HfSe2Cl12 (Fdd2): theory against experiment

Volume. In the lab it is 27.13 Å³/atom (diffraction). Calculations give 26.23 Å³/atom with r2SCAN+rVV10.